DFT results

LuFeSi in No. 139 by PET-OMat-S (machine-learned potential) -> cell volume per atom 16.9 Å3/atom
MnPtZn2 in No. 139, at 3 GPa by HISS -> cell volume per atom 14.4 Å3/atom
HfSi in No. 194 by r2SCAN meta-GGA -> cell volume per atom 23.7 Å3/atom; vs experimental value: HfSi (Pnma): volume 16.97 Å³/atom (diffraction)
TaCo3 in No. 166 by DFT (PBEsol) -> cell volume per atom 11.5 Å3/atom; vs experimental value: volume 12.21 Å³/atom (diffraction)
Ru5Mo3 in No. 123 by AM05 -> cell volume per atom 14.4 Å3/atom
ZrV2SnSe8 in P-3m1, spins alternating (0001) planes by r2SCAN+D3(BJ) -> cell volume per atom 23.0 Å3/atom
FeIrPt6 in No. 139, -1% biaxial strain in the (001) plane by r2SCAN meta-GGA -> cell volume per atom 14.7 Å3/atom
Sr3Sc2O7 in No. 139, +1.5% biaxial strain in the (001) plane by r2SCAN meta-GGA -> cell volume per atom 14.9 Å3/atom
Lu3In5 in No. 65 by DFT (PBEsol) -> cell volume per atom 23.5 Å3/atom
LiYCu4 in No. 216 by DFT (PBEsol) -> cell volume per atom 14.6 Å3/atom
RePd6Au2 in No. 12 by r2SCAN meta-GGA -> cell volume per atom 15.4 Å3/atom
Bi6O8Te in No. 148 by MACE-MPA-0 (machine-learned potential) -> cell volume per atom 21.3 Å3/atom
Zr5In2Pb in No. 139 by PET-OMat-S (machine-learned potential) -> cell volume per atom 22.6 Å3/atom
Yb3InC in No. 221 by r2SCAN+rVV10 -> cell volume per atom 24.3 Å3/atom
Fe2Co2In in No. 166 by PET-OMat-S (machine-learned potential) -> cell volume per atom 13.1 Å3/atom
C11H13ClN2O in P-1, +0.5% uniaxial strain along [100] by rVV10 -> cell volume per atom 9.5 Å3/atom; vs experimental value: unstrained C11H13ClN2O (P-1): volume 9.93 Å³/atom (296 K, diffraction)
Mn3Sn in No. 194 by DFT (PBEsol) -> cell volume per atom 13.2 Å3/atom
WSe2 in No. 187, at 2 GPa by DFT-LDA -> cell volume per atom 20.6 Å3/atom; vs experimental value: WSe2 (P63/mmc) at ambient pressure: volume 20.15 Å³/atom (diffraction)
Bi2O2Se in No. 139 by r2SCAN meta-GGA -> cell volume per atom 18.6 Å3/atom; vs experimental value: volume 18.49 Å³/atom (diffraction)
AgCuIn in No. 139 by DFT-LDA -> cell volume per atom 17.1 Å3/atom
ordered Ta0.75Nb0.25C in No. 42 by PET-OMat-S (machine-learned potential) -> cell volume per atom 11.6 Å3/atom
VNi2Al in No. 123, -1% biaxial strain in the (001) plane by r2SCAN meta-GGA -> cell volume per atom 11.6 Å3/atom
Na2PdS2 in No. 36 by PET-OMat-S (machine-learned potential) -> cell volume per atom 20.5 Å3/atom
CdHfF6 in No. 123, P4/mmm order with 67% unlike pairs by DFT (PBEsol) -> cell volume per atom 19.0 Å3/atom
ordered LuW0.5Mo0.5 in No. 99 by WC -> cell volume per atom 20.8 Å3/atom
W2MoCo3 in No. 25, at 3 GPa by r2SCAN+rVV10 -> cell volume per atom 12.7 Å3/atom
Ta3CoNi2Si3 in No. 156 by SevenNet-0 (machine-learned potential) -> cell volume per atom 15.0 Å3/atom
B6N5Sb in No. 8 by DFT (PBEsol) -> cell volume per atom 8.9 Å3/atom
CoPd3GeSi3 in No. 6 by PET-OMat-S (machine-learned potential) -> cell volume per atom 14.6 Å3/atom
SrFeN2 in Cmce, +2.25% biaxial strain in the (100) plane by PET-MAD-S 1.6 (machine-learned potential) -> cell volume per atom 14.1 Å3/atom
VWMnGe in No. 216 by SCAN (remark: not the ground state; doubtful) -> cell volume per atom 13.2 Å3/atom
V2GaC in P63/mmc, -0.5% uniaxial strain along [1-100] by r2SCAN meta-GGA -> cell volume per atom 11.7 Å3/atom